compound, symmetry, system, theory, result, experiment
intermetallic Ni2ZnGa, P4/mmm, -, r2SCAN, shear modulus μ 40 GPa; modulus of elasticity 111 GPa, -
Nb2WO8 (niobium tungsten oxide), P21/m, -, r2SCAN+rVV10, electron self-trapping energy 0.06 eV; separation between the self-trapped electron level and the bottom of the conduction band 0.68 eV, -
SnO (tin oxide), Cmcm, -, HSE06, computed energy band gap 1.81 eV, SnO (P4/nmm): band gap 0.7 eV
RhVO4 (rhodium vanadium oxide), Cmcm, -, HSE06, volume per atom 12.0 Å³ per atom, -
CoRuP2 (cobalt ruthenium phosphide), P21, -, r2SCAN, volume per atom 12.5 Å³ per atom, -
Y11Ga20VO48 (yttrium gallium vanadium oxide), C2, -, r2SCANh, heat of formation -2.79 eV/atom, -
Sr2OF2(0001) surface, P-3m1, -, r2SCAN, E_vac − E_VBM 6.00 eV, -
intermetallic Hf9Pd4Pt, P4/mmm, -, r2SCAN, density 13.78 g/cm3; cohesive energy of the solid 6.25 eV/atom; total density of states (TDOS) at EF 0.681 per eV per atom, -
Pb2YSbO6, R3, -, HSEsol, magnetic moment 0.00 Bohr magnetons per atom, -
Ba3Sc2HfO8, P4/mmm, -, r2SCAN, shear modulus μ 72 GPa; modulus of elasticity 182 GPa, -
Zr4C3H2, R-3m, -, r2SCAN, magnetic moment 0.00 Bohr magnetons per atom, -
Er2RhSi3 (erbium rhodium silicide), P63/mmc, "neutral vacant erbium site, under erbium-rich conditions", r2SCAN+rVV10, E_form 4.75 eV, -
AgBiS2 (silver bismuth sulfide), Fd-3m, -, r2SCAN+rVV10, hydrogenic donor binding energy 0.9 meV; effective Bohr radius of a hydrogenic donor 121.3 Å; static relative permittivity εr screening a point charge 66.3, -
Co7Pt, Fm-3m, -, r2SCAN, heat of formation -0.01 eV/atom, -
sudburyite (PdSb), -, -, r2SCAN, volume per atom 20.6 Å³ per atom, volume 20.10 Å³/atom (diffraction)
Sc2WC2, C2/c, (11-1) surface, r2SCAN, electron work function 3.65 eV, -